## Rb2Se2 [P-62m]
r2SCAN+rVV10 results
volume: 38 Å³/atom

## InMgLi2(110) slab [Fm-3m]
the study of adsorption in BEEF-vdW (on RPBE's structures) results
BEEF-vdW ensemble spread in ΔE_ads(COOH): 0.38 eV
Bayesian error estimate σ for the difference in COOH and HCOO adsorption energies (BEEF-vdW): 0.16 eV
BEEF-vdW ensemble spread in ΔE_ads(HCOO): 0.44 eV

## OsPS [P21/c]
DFT-HSE06 results
theoretical minimum vertical gap between the valence and conduction bands: 2.08 eV
theoretical band-gap energy (incl. SOC): 1.57 eV

## wurtz-stannite GaCd2AgS4(110) slab
RPBE results
remark: relaxed again to a volume 9% larger than its try's
RPBE-calculated carbon adsorption energy ΔE_C*: 4.47 eV

## As2S3 [Pnma], treated as non-magnetic
r2SCAN+rVV10 results
volume: 22 Å³/atom
experiment: As2S3 (P21/c): volume = 23.38 Å³/atom (diffraction)

## Zn2Ag13 [P-1]
r2SCAN+rVV10 results
shear modulus μ: 23 GPa
Young's modulus: 63 GPa

## Zr3Y2Ge4 [Pnma]
DFT-r2SCAN results
compression modulus: 105 GPa

## Ti2InN [P63/mmc]
r2SCAN+rVV10 results
total magnetic moment per atom: 0.0 Bohr magnetons per atom

## CaLu2ZrN4 [Cmmm]
DFT-r2SCAN results
total magnetic moment per atom: 0.0 Bohr magnetons per atom

## VNbP(001) slab [Pnma]
DFT-r2SCAN results
work function φ: 4.2 eV

## Sn2Ca5As6 [Pbam]
the study of doping limits (r2SCAN+rVV10, against HSE06's band edges) results
n-type doping limit below the conduction band minimum: -0.35 eV
p-type doping limit above the VBM: -0.49 eV

## Ti3C2As(10-12) slab [P63/mmc]
DFT-r2SCAN results
work function φ: 3.5 eV

## ZrBiO4 [P-1]
G₀W₀@r2SCAN results
quasi-particle gap from single-shot GW: 2.49 eV

## Ruddlesden-Popper ZrBa2O4 [I4/mmm]
DFT-HSE06 results
theoretical minimum vertical gap between the valence and conduction bands: 4.79 eV
theoretical band-gap energy (incl. SOC): 4.60 eV

## Na2GeOS2 [Cmc21]
DFT-HSE06 results
theoretical minimum vertical gap between the valence and conduction bands: 4.09 eV

## In8Ra8O19 [Cm]
DFT-HSE06 results
enthalpy of formation: -2.0 eV per atom